Calculated properties

[PBE+D3(BJ)] trigonal tellurium, at 1.5 GPa: volume = 30.8 Å³/atom; vs experiment: Te (P3121) at ambient pressure: volume 33.94 Å³/atom (diffraction)